Simulation summary

TPSS gives InAlSb2 in P-4m2, tetragonal (-2.25% biaxial strain in the (001) plane) a computed bandgap of 0.6 eV.
AM05 predicts that WNi2Al in Fm-3m (at 8 GPa) has a computed bandgap of 0.0 eV.
HSEsol gives Y3Si2F in P-4m2 a computed bandgap of 0.0 eV.
optB88-vdW gives Na4SiCS6 in C2, monoclinic a computed bandgap of 1.4 eV.
DFT (PBE) predicts that ZrTi3O8 in P-4m2, tetragonal (-3.6% biaxial strain in the (110) plane, other dimensions held) has a computed bandgap of 2.0 eV.
optB88-vdW gives Hf2ZrTiSe8 in P-3m1, trigonal (+2.4% biaxial strain in the (0001) plane, other dimensions held) a computed bandgap of 0.2 eV.
HSE06@PBE gives KLiTa2O6 in R3 (+2.4% biaxial strain in the (0001) plane) a computed bandgap of 4.5 eV.
DFT (r2SCAN) gives La2ScAlO6 in R-3, rhombohedral (+1.6% biaxial strain in the (0001) plane) a computed bandgap of 4.7 eV.
LDA+U predicts that MgZnO2 in Fmm2, orthorhombic has a computed bandgap of 2.0 eV. In experiments on Mg0.5Zn0.5O (alloy), the band gap is 4.5 eV (film).
hybrid DFT (HSE06) predicts that a freestanding sheet of Hf2TiSnS8 (+1.6% biaxial strain in its plane) has a computed bandgap of 1.5 eV.
vdW-DF-cx gives TaNbN2 in P-6m2, hexagonal a computed bandgap of 0.0 eV.
DFT (PBE) predicts that La4Y2O9 in C2/m (+3% biaxial strain in the (001) plane, other dimensions held) has a computed bandgap of 3.8 eV.
DFT (PBEsol) predicts that BeO in P42/mnm has a computed bandgap of 7.1 eV. In experiments on BeO (P63mc), the band gap is 10.6 eV.
AM05 gives Na3ScCl6 in P21/c (-2.4% biaxial strain in the (001) plane, other dimensions held) a computed bandgap of 4.0 eV.
DFT (PBE) gives brookite titanium dioxide a computed bandgap of 2.4 eV. Experimentally, TiO2 (Pbca) has a band gap of 3.2 eV (brookite, approximate).
DFT (PBEsol) predicts that GaAl2B2N5 in R3m (R3m order with 25% unlike pairs) has a computed bandgap of 2.6 eV.
SCAN gives SnGeSi in Pmm2, orthorhombic (-0.75% uniaxial strain along [001]) a computed bandgap of 0.0 eV.
PBEsol+D3(BJ) predicts that AsI3 in R-3 (+2% uniaxial strain along [1-100], other dimensions held) has a computed bandgap of 2.1 eV. In experiments on unstrained AsI3 (R-3), the band gap is 2.54 eV (single crystal, linear extrapolation to 0 K).
HSE06@PBE predicts that NaSbTe2 in R-3m has a computed bandgap of 1.2 eV. In the lab, NaSbTe2 (alloy, Fm-3m) shows a band gap of 0.47 eV.
DFT (PBEsol) predicts that YSc5GaN7 in Cm, monoclinic (+2.4% biaxial strain in the (001) plane, other dimensions held) has a computed bandgap of 0.2 eV.
DFT (PBEsol) gives body-centered cubic silver phosphate (remark: doubtful: the gap is so narrow that the bands may be crossed or inverted) a computed bandgap of 0.0 eV.
PBE+D4 predicts that beta-Si3N4 in P63/m has a computed bandgap of 4.2 eV. In the lab, Si3N4 (amorphous) shows a band gap of 5.0 eV (stoichiometric).
HSEsol gives B1 gallium phosphide a computed bandgap of 0.0 eV. In the lab, GaP (phase not stated) shows a band gap of 2.26 eV (near room temperature).
rev-vdW-DF2 predicts that W3MoS8 in Pmm2, orthorhombic (-0.8% biaxial strain in the (010) plane) has a computed bandgap of 0.8 eV. In the lab, Mo0.25W0.75S2 (alloy, P63/mmc) shows a band gap of 2.27 eV (1 layer, 300 K, scanning tunnelling spectroscopy).
HSE06@PBE predicts that Ge2SSe in Pmn2_1, orthorhombic has a computed bandgap of 1.2 eV. When Ge2SSe (alloy, Pnma) is measured, the band gap is 1.38 eV (polarised absorption and photoreflectance).
DFT (r2SCAN) predicts that Ni3Al2 in P4/mmm (+2.25% biaxial strain in the (001) plane) has a computed bandgap of 0.0 eV.
DFT (PBEsol) gives BaSrF2Cl2 in R-3m, rhombohedral a computed bandgap of 3.8 eV.
HSE06+D3(BJ) gives InGaP2 in P3m1 a computed bandgap of 1.5 eV. In experiments on InGaP2 (phase not stated), the band gap is 1.8 eV.
HSE06@PBE gives ZrO2 in P42/nmc a computed bandgap of 6.1 eV. When it is measured, the band gap is 5.8 eV (tetragonal).
GW (G₀W₀@PBE) predicts that HfZrS4 in P2/m, monoclinic (+1% biaxial strain in the (100) plane) has a computed bandgap of 1.6 eV.
DFT (PBEsol) gives AgZnH2 in P4/mmm a computed bandgap of 0.0 eV.
revPBE gives PbSiCSn in P3m1, trigonal a computed bandgap of 0.0 eV.